We ran MS2 on BaPbTi₂O₆ (P4mm) (remark: doubtful) and found that its m_e* is 0.67 mₑ. When RuPdGeSi (Pmn2₁) is calculated with vdW-DF-cx, the theoretical band gap is 0.00 eV. When a freestanding sheet of In₆Se₅S is calculated with DFT (r2SCAN), the ionization potential (IP) is 6.25 eV. We ran PET-OMat-S (machine-learned potential) on TaTe2 (Pa-3) and found that its volume per atom is 27.4 A^3/atom. In experiments on TaTe2 (C2/m), the volume is 26.32 Å³/atom (diffraction). We ran rVV10 on Cu₅FBr₄ (I4/mmm) (at 9 GPa) and found that its theoretical band gap is 0.00 eV. When WMo₃Te₈ (P6̄m2) is calculated with rev-vdW-DF2, the formation energy per atom is -0.21 eV atom⁻¹. We ran DFT-PBEsol on Ba₂SrTi₃O₉ (P4mm) (+3% biaxial strain in the (100) plane) and found that its theoretical lowest direct bandgap is 2.360 eV. We ran DFT (r2SCAN) on RhCoAs (Pnma) (+3.6% uniaxial strain along [010]) and found that its DOS near E_F (about ±0.4 eV) is 0.629 states/eV per atom, its spin polarisation of the electronic states near the Fermi level is -46.37 % and its largest atomic spin magnetic moment is 0.866 μ_B. We ran SevenNet-0+D3(BJ) (machine-learned potential) on zinc-blende GaP (F-43m) and found that its volume per atom is 20.1 A^3/atom. In the lab, it shows a volume of 20.24 Å³/atom (diffraction). When InGa₂Al₂P₅ (Cm) (on the lattice of InGa2Al2As5) is calculated with DFT-PBE, the m_e* is 0.08 mₑ. We ran PET-OMat-S (machine-learned potential) on B20 MnSi (P213) (+3% uniaxial strain along [110], other dimensions held) and found that its E(ε) − E(0) is 9.747 meV per atom and its uniaxial stress (tension positive) is 8.669 GPa. When WTa₆ (Fmmm) is calculated with PET-OMat-S (machine-learned potential) (remark: without LO-TO splitting), the highest Γ-point phonon frequency is 161 cm-1.